Calculated properties

We ran DFT (r2SCAN) on V2Ru3In (P4/mmm) and found that its cell length a is 3.007 Å, its lattice parameter c is 9.603 Å, its mass density is 9.946 g cm⁻³, its average nearest-neighbor distance ⟨d<sub>NN</sub>⟩ is 2.590 Å and its average distance from In to its 14 nearest neighbors is 2.972 Å.
When monoclinic Cd<sub>3</sub>Ga<sub>3</sub>Sb<sub>3</sub>SeS<sub>2</sub> (Cm) is calculated with DFT (r2SCAN), the cell length a is 7.416 Å, the cell parameter along the b axis is 12.85 Å, the lattice parameter c is 7.403 Å, the mass density is 5.269 g cm⁻³, the average nearest-neighbor distance ⟨d<sub>NN</sub>⟩ is 2.497 Å and the β (conventional cell) is 109.5 deg.
We ran DFT (r2SCAN) on SrMgZn (P4/nmm) and found that its cell length a is 4.570 Å, its lattice parameter c is 8.061 Å, its mass density is 3.497 g cm⁻³ and its average nearest-neighbor distance ⟨d<sub>NN</sub>⟩ is 3.050 Å.
We ran DFT-PBEsol on hexagonal CsNdS<sub>2</sub> (P6<sub>3</sub>/mmc) (-3% (0001) biaxial strain) and found that its cell length a is 4.035 Å, its lattice parameter c is 16.10 Å, its mass density is 4.992 g cm⁻³, its average nearest-neighbor distance ⟨d<sub>NN</sub>⟩ is 2.941 Å, its shortest center-to-vertex distance in the S coordination polyhedron is 2.780 Å and its maximum distance from S to its first-shell neighbors is 2.780 Å. When unstrained CsNdS2 (P63/mmc) is measured, a = 4.205 Å.
We ran DFT (r2SCAN) on CaCuIn2 (Cmcm) and found that its cell length a is 4.418 Å, its cell parameter along the b axis is 10.79 Å, its lattice parameter c is 7.431 Å, its mass density is 6.252 g cm⁻³, its average nearest-neighbor distance ⟨d<sub>NN</sub>⟩ is 2.785 Å and its shortest center-to-vertex distance in the In coordination polyhedron is 2.698 Å. Experimentally, CaCuIn2 (Cmcm) has a = 4.442, b = 10.68, c = 7.449 Å (diffraction, on the paper's own axes).
When orthorhombic nickel monosilicide (Pmmn) is calculated with DFT (r2SCAN), the cell length a is 2.991 Å, the cell parameter along the b axis is 3.251 Å, the lattice parameter c is 4.663 Å, the mass density is 6.357 g cm⁻³, the average nearest-neighbor distance ⟨d<sub>NN</sub>⟩ is 2.329 Å and the shortest center-to-vertex distance in the Si coordination polyhedron is 2.329 Å. Experimentally, it has a = 3.021 Å (synchrotron powder XRD, on the paper's own axes). Experimentally, NiSi (Pnma) has a density of 5.93 g/cm³.
When triclinic AlIn<sub>3</sub>N<sub>2</sub>PAs (P1) (-2% uniaxial strain parallel to [001]) is calculated with hybrid DFT (HSE06), the cell length a is 5.362 Å, the cell parameter along the b axis is 5.467 Å, the lattice parameter c is 6.238 Å, the mass density is 5.609 g cm⁻³, the average nearest-neighbor distance ⟨d<sub>NN</sub>⟩ is 2.136 Å and the shortest center-to-vertex distance in the In coordination polyhedron is 2.187 Å.
When Nb4VCrC2N4 (Cm) (+3% biaxial strain in the (100) plane) is calculated with DFT (r2SCAN), the cell length a is 5.757 Å, the cell parameter along the b axis is 5.755 Å, the lattice parameter c is 7.896 Å, the mass density is 7.192 g cm⁻³, the average nearest-neighbor distance ⟨d<sub>NN</sub>⟩ is 2.191 Å and the shortest center-to-vertex distance in the Cr coordination polyhedron is 2.141 Å.
When trigonal CoCuIn<sub>3</sub> (P3m1) (+1% (11-20) biaxial strain) is calculated with DFT (r2SCAN), the cell length a is 4.452 Å, the lattice parameter c is 5.377 Å, the mass density is 8.478 g cm⁻³, the average nearest-neighbor distance ⟨d<sub>NN</sub>⟩ is 2.635 Å, the shortest center-to-vertex distance in the Cu coordination polyhedron is 2.658 Å and the maximum distance from Cu to its first-shell neighbors is 2.996 Å.
We ran DFT (r2SCAN) on trigonal InAl<sub>2</sub>N<sub>3</sub> (P3m1) and found that its cell length a is 3.238 Å, its lattice parameter c is 15.93 Å, its mass density is 4.840 g cm⁻³, its average nearest-neighbor distance ⟨d<sub>NN</sub>⟩ is 1.920 Å, its shortest center-to-vertex distance in the In coordination polyhedron is 2.076 Å and its maximum distance from In to its first-shell neighbors is 2.188 Å.
We ran DFT (r2SCAN) on monoclinic K<sub>2</sub>HOCl (P2<sub>1</sub>/m) (+1% uniaxial strain parallel to [001]) and found that its cell length a is 6.395 Å, its cell parameter along the b axis is 4.188 Å, its lattice parameter c is 8.244 Å, its mass density is 2.062 g cm⁻³, its average nearest-neighbor distance ⟨d<sub>NN</sub>⟩ is 2.024 Å and its shortest center-to-vertex distance in the Cl coordination polyhedron is 2.908 Å.
We ran DFT (r2SCAN) on AuBiS2 (R-3m) (+0.75% biaxial strain in the (0001) plane) and found that its cell length a is 4.250 Å, its lattice parameter c is 22.15 Å, its mass density is 6.758 g cm⁻³, its average nearest-neighbor distance ⟨d<sub>NN</sub>⟩ is 2.412 Å, its shortest center-to-vertex distance in the Bi coordination polyhedron is 2.836 Å and its maximum distance from Bi to its first-shell neighbors is 2.836 Å.
We ran DFT (r2SCAN) on rhombohedral InGa<sub>5</sub>BAs<sub>7</sub> (R3m) and found that its cell length a is 3.971 Å, its lattice parameter c is 68.51 Å, its mass density is 5.319 g cm⁻³ and its average nearest-neighbor distance ⟨d<sub>NN</sub>⟩ is 2.389 Å.
We ran DFT (r2SCAN) on rhombohedral ordered Hg<sub>0.4</sub>Zn<sub>0.6</sub>S<sub>0.6</sub>Te<sub>0.4</sub> (R3m) and found that its cell length a is 4.139 Å, its lattice parameter c is 51.56 Å, its mass density is 6.178 g cm⁻³ and its average nearest-neighbor distance ⟨d<sub>NN</sub>⟩ is 2.452 Å.
We ran DFT (r2SCAN) on Ta7Mo (Cmmm) and found that its cell length a is 6.581 Å, its cell parameter along the b axis is 13.15 Å, its lattice parameter c is 3.273 Å, its mass density is 15.98 g cm⁻³, its average nearest-neighbor distance ⟨d<sub>NN</sub>⟩ is 2.816 Å and its shortest center-to-vertex distance in the Mo coordination polyhedron is 2.791 Å.
We ran DFT (r2SCAN) on BiSbV2O8 (P2) (+1.5% biaxial strain in the (100) plane) and found that its cell length a is 5.278 Å, its cell parameter along the b axis is 5.718 Å, its lattice parameter c is 6.661 Å, its mass density is 4.676 g cm⁻³, its average nearest-neighbor distance ⟨d<sub>NN</sub>⟩ is 1.765 Å and its shortest center-to-vertex distance in the V coordination polyhedron is 1.673 Å.
When two-layer pseudowollastonite (monocalcium silicate) (C2/c) (+1% (001) biaxial strain) is calculated with DFT (r2SCAN), the cell length a is 11.92 Å, the cell parameter along the b axis is 6.914 Å, the lattice parameter c is 10.44 Å, the mass density is 2.890 g cm⁻³, the average nearest-neighbor distance ⟨d<sub>NN</sub>⟩ is 1.745 Å and the shortest center-to-vertex distance in the O coordination polyhedron is 1.586 Å. When unstrained CaSiO3 (pseudowollastonite, C2/c) is measured, the density is 2.9 g/cm³.
When monoclinic magnesium metavanadate (C2/m) (-1.6% (010) biaxial strain) is calculated with hybrid DFT (HSE06), the cell length a is 9.800 Å, the cell parameter along the b axis is 3.518 Å, the lattice parameter c is 6.821 Å, the mass density is 3.171 g cm⁻³, the average nearest-neighbor distance ⟨d<sub>NN</sub>⟩ is 1.718 Å and the shortest center-to-vertex distance in the V coordination polyhedron is 1.609 Å. Experiment gives MgV2O6 (monoclinic brannerite-type, C2/m) a = 9.296, b = 3.5, c = 6.741 Å (powder XRD, on the paper's own axes).
When orthorhombic BeZnSeTe (Pmm2) (+2.4% uniaxial strain parallel to [001]) is calculated with DFT (r2SCAN), the cell length a is 3.948 Å, the cell parameter along the b axis is 3.979 Å, the lattice parameter c is 5.821 Å, the mass density is 5.103 g cm⁻³, the average nearest-neighbor distance ⟨d<sub>NN</sub>⟩ is 2.391 Å and the shortest center-to-vertex distance in the Te coordination polyhedron is 2.449 Å.
We ran DFT (r2SCAN) on orthorhombic MoFe<sub>4</sub> (Fmmm) (remark: doubtful) and found that its cell length a is 4.108 Å, its cell parameter along the b axis is 4.109 Å, its lattice parameter c is 14.67 Å, its mass density is 8.564 g cm⁻³, its average nearest-neighbor distance ⟨d<sub>NN</sub>⟩ is 2.501 Å and its average distance from Mo to its 14 nearest neighbors is 2.730 Å.
We ran DFT (r2SCAN) on rhombohedral PdNi<sub>2</sub>Sn<sub>4</sub> (R-3m) (at 8 gigapascals) and found that its cell length a is 4.067 Å, its lattice parameter c is 26.28 Å, its mass density is 9.247 g cm⁻³, its average nearest-neighbor distance ⟨d<sub>NN</sub>⟩ is 2.565 Å, its shortest center-to-vertex distance in the Pd coordination polyhedron is 2.597 Å and its maximum distance from Pd to its first-shell neighbors is 2.715 Å.
When monoclinic Sc<sub>2</sub>CuAgSn<sub>2</sub>S<sub>6</sub> (Cm) (+1% uniaxial strain parallel to [100]) is calculated with DFT (r2SCAN), the cell length a is 13.65 Å, the cell parameter along the b axis is 3.780 Å, the lattice parameter c is 10.14 Å, the mass density is 4.385 g cm⁻³, the average nearest-neighbor distance ⟨d<sub>NN</sub>⟩ is 2.439 Å and the shortest center-to-vertex distance in the Cu coordination polyhedron is 2.273 Å.
When cubic RhAsSe (P2<sub>1</sub>3) (+1.5% (111) biaxial strain) is calculated with DFT (r2SCAN), the cell length a is 6.007 Å, the mass density is 7.872 g cm⁻³, the average nearest-neighbor distance ⟨d<sub>NN</sub>⟩ is 2.452 Å, the shortest center-to-vertex distance in the Se coordination polyhedron is 2.428 Å, the maximum distance from Se to its first-shell neighbors is 2.554 Å and the strain perpendicular to the (111) plane is -1.113 %. Measurements on unstrained RhAsSe (pyrite-type derivative) find a density of 8.16 g/cm³ (298 K, X-ray density).
When rhombohedral ordered Mg<sub>0.2</sub>Cd<sub>0.8</sub>Se<sub>0.4</sub>Te<sub>0.6</sub> (R3m) (at 2 gigapascals) is calculated with hybrid DFT (HSE06), the cell length a is 4.444 Å, the lattice parameter c is 54.44 Å, the mass density is 5.429 g cm⁻³, the average nearest-neighbor distance ⟨d<sub>NN</sub>⟩ is 2.695 Å, the shortest center-to-vertex distance in the Se coordination polyhedron is 2.625 Å and the maximum distance from Se to its first-shell neighbors is 2.677 Å.
We ran DFT (r2SCAN) on rhombohedral ordered In<sub>0.6</sub>Ga<sub>0.4</sub>P<sub>0.4</sub>Sb<sub>0.6</sub> (R3m) and found that its cell length a is 4.332 Å, its lattice parameter c is 53.40 Å, its mass density is 5.231 g cm⁻³, its average nearest-neighbor distance ⟨d<sub>NN</sub>⟩ is 2.613 Å, its shortest center-to-vertex distance in the Sb coordination polyhedron is 2.639 Å and its maximum distance from Sb to its first-shell neighbors is 2.821 Å.
When stannite-type Cu<sub>2</sub>HgSiTe<sub>4</sub> is calculated with DFT (r2SCAN), the cell length a is 6.153 Å, the lattice parameter c is 11.84 Å, the mass density is 6.417 g cm⁻³ and the average nearest-neighbor distance ⟨d<sub>NN</sub>⟩ is 2.596 Å. Experimentally, it has a = 6.095 Å (tetragonal) and a density of 6.551 g/cm³ (stannite, 300 K, X-ray).
We ran DFT (r2SCAN) on trigonal zinc(II) sulfide (P3m1) (-1% (11-20) biaxial strain) and found that its cell length a is 3.789 Å, its lattice parameter c is 30.82 Å, its mass density is 4.184 g cm⁻³, its average nearest-neighbor distance ⟨d<sub>NN</sub>⟩ is 2.321 Å, its shortest center-to-vertex distance in the S coordination polyhedron is 2.320 Å and its maximum distance from S to its first-shell neighbors is 2.330 Å. As measured, unstrained ZnS (phase not stated) has a density of 4.1 g/cm³ (Ag-activated, small amount).
When Sr3CaO4 (Cmmm) is calculated with DFT (r2SCAN), the cell length a is 7.180 Å, the cell parameter along the b axis is 10.14 Å, the lattice parameter c is 3.587 Å, the mass density is 4.663 g cm⁻³, the average nearest-neighbor distance ⟨d<sub>NN</sub>⟩ is 2.512 Å and the average distance from O to its 6 nearest neighbors is 2.538 Å.
We ran DFT (r2SCAN) on monoclinic KGeF<sub>3</sub> (P2<sub>1</sub>/m) and found that its cell length a is 4.607 Å, its cell parameter along the b axis is 5.559 Å, its mass density is 3.045 g cm⁻³, its average nearest-neighbor distance ⟨d<sub>NN</sub>⟩ is 2.012 Å, its β (conventional cell) is 96.96 deg and its average distance from K to its 8 nearest neighbors is 2.794 Å.
We ran DFT (r2SCAN) on orthorhombic ZrTiIr (Imma) and found that its cell length a is 5.375 Å, its cell parameter along the b axis is 5.508 Å, its lattice parameter c is 7.092 Å, its mass density is 10.48 g cm⁻³ and its average nearest-neighbor distance ⟨d<sub>NN</sub>⟩ is 2.727 Å.
When tetragonal Hf<sub>2</sub>PdSb<sub>3</sub> (P-4m2) is calculated with DFT (r2SCAN), the cell length a is 3.942 Å, the lattice parameter c is 8.535 Å, the mass density is 10.37 g cm⁻³, the average nearest-neighbor distance ⟨d<sub>NN</sub>⟩ is 2.907 Å and the average distance from Hf to its 9 nearest neighbors is 2.980 Å.
When orthorhombic ScIn<sub>2</sub>S<sub>4</sub> (Imma) is calculated with DFT (r2SCAN), the cell length a is 7.654 Å, the cell parameter along the b axis is 7.733 Å, the lattice parameter c is 11.04 Å, the mass density is 4.094 g cm⁻³, the average nearest-neighbor distance ⟨d<sub>NN</sub>⟩ is 2.571 Å and the average distance from Sc to its 6 nearest neighbors is 2.606 Å.